First-principles data

Task: estimate the r²SCAN result for Zr3Se4 (space group P63/m).
Answer: formation energy -1.56 eV/atom

Q: What does HSE give for TaIrSn (space group F-43m)?
A: The calculated least direct gap is 2.34 eV.
As measured, it has a smallest direct gap of 2.4 eV (powder, diffuse reflectance).

Task: estimate the r²SCAN result for Rh2TlIn (space group Fm-3m).
Answer: calculated band gap 0.00 eV

Q: What does GGA-PBEsol give for rhodium arsenide (RhAs2) (space group Pa-3) (wavelength: 800, thickness: 10)?
A: The least plasma energy over polarisations is 3.60 eV and the width of the hyperbolic range of photon energy is 0.00 eV.

Task: estimate the r²SCAN result for MoSiO4 (space group I41/a) (no spin).
Answer: formation energy -2.21 eV/atom

Q: What does evGW0 give for KGaI2Br2 (space group Cc)?
A: The calculated band gap is 6.00 eV.

Q: What does r²SCAN give for barium zirconium titanium oxide (Ba2ZrTiO6) (space group Fm-3m)?
A: The electronic permittivity is 5.13, the lowest optical vibration at Γ is 120 cm⁻¹, the highest vibration at Γ, with the longitudinal shift is 779 cm⁻¹ and the mean frequency of the polar vibrations is 122 cm⁻¹.

Task: estimate the r2SCAN, averaged at 300 K result for rhombohedral Cr2S3 (space group R-3).
Answer: mean hole mass 1.17 mₑ

Q: What does vdW-DF3-opt2 give for Ge3PbTe4 (space group R3m)?
A: The density is 6.68 g/cm³ and the energy above competing phases is 23 meV/atom.

Q: What does DD-r2SCANH with spin-orbit coupling give for Ac3AlO6 (space group Cmc21)?
A: The calculated band gap is 6.25 eV.

Q: What does r2SCAN+rVV10 give for BrIrSe (space group F-43m)?
A: The density is 8.03 g/cm³ and the cohesive energy is 4.25 eV/atom.

Q: What does r²SCAN give for BCuO2 (space group I-42d)?
A: The density-of-states mass of the electrons is 0.54 mₑ, the electron mass in the lightest direction is 0.50 mₑ, the electron mass in the heaviest direction is 0.63 mₑ, the electrons' distance to the next band at their edge is 3.28 eV, the density-of-states mass of the holes is 22.29 mₑ and the hole mass in the lightest direction is 6.58 mₑ.

Q: What does r2SCAN+rVV10 give for InPo (space group Fm-3m)?
A: The volume is 32.1 Å³/atom.

Task: estimate the r2SCAN+rVV10 result for Br2Cl2GePb (space group P1) (remark: without LO-TO splitting).
Answer: highest zone-center phonon 251 cm-1

Q: What does r²SCAN give for L12 PbPt3?
A: The logarithmic mean energy of the phonons that couple in r2SCAN is 6.5 meV and the product of λ and the phonons' mean square energy is 15 meV².

Task: estimate the optB86b-vdW result for Sb2TeSe2 (space group R3m).
Answer: formation energy -0.22 eV/atom

Q: What does r2SCAN+rVV10 give for silver aluminum sulfide (AgAlS2) (space group R3m)?
A: The magnetic moment is 0.00 μB/atom.

Q: What does HSE give for CCuLiN2 (space group Pccm)?
A: The calculated band gap is 3.48 eV.

Task: estimate the r²SCAN result for nickel scandium selenide (Ni2Sc2Se3) (space group Imm2).
Answer: static dielectric constant 16.6

Task: estimate the r²SCAN result for GeO4SrZn (space group I-4).
Answer: static dielectric constant 9.2

Q: What does linear response in PBEsol give for Pd3AuH (space group Pm-3m)?
A: The electron-phonon coupling λ is 0.23.

Q: What does r²SCAN give for C3N6Sc2 (space group P63/mcm)?
A: The density is 2.29 g/cm³, the energy above competing phases is 29 meV/atom and the cohesive energy is 6.26 eV/atom.

Q: What does r²SCAN give for P3SeY4 (space group Pm-3m)?
A: The resistivity at 300 K is 17.7 μΩ cm.

Q: What does vdW-DF-cx give for strontium calcium copper oxide (SrCaCu2O4) (space group Amm2)?
A: The volume is 13.3 Å³/atom.